Computed values

ordered Ga$_{0.2}$Al$_{0.8}$As (Imm2) by HSE06@PBE => theoretical smallest direct gap 2.140 eV
corundum-type In2O3 (R-3c), +2% biaxial strain in the (0001) plane by HSE06@PBE => theoretical smallest direct gap 2.256 eV; vs measured: unstrained In2O3 (Ia-3): band gap 2.7 eV
ordered Mg$_{0.25}$Zn$_{0.75}$Se (P3m1) by HSE06@PBE => theoretical smallest direct gap 2.289 eV
LaLuO$_3$ (lanthanum lutetium oxide) (P3m1), +0.5% (0001) biaxial strain by PBE+D3(BJ) => theoretical smallest direct gap 3.862 eV; vs measured: LaLuO3 (Pnma): optical gap 5.6 eV (at an unstated temperature, on a single crystal)
InAlO$_3$ (indium aluminum oxide) (R$\bar{3}$c) by DFT (PBE) => theoretical smallest direct gap 2.254 eV
Cd$_2$ZnTe$_3$ (cadmium zinc telluride) (Cmc2$_1$), -1% (010) biaxial strain by PBE0@PBE => theoretical smallest direct gap 2.376 eV
Ge$_2$SnMgO$_4$ (P4mm) by GW (G₀W₀@PBE) => theoretical smallest direct gap 2.661 eV
zinc-blende CuCl, +2% [001] uniaxial strain, lateral dimensions fixed by GW (G₀W₀@PBE) => theoretical smallest direct gap 1.640 eV; vs measured: unstrained CuCl (F-43m): band gap 3.31 eV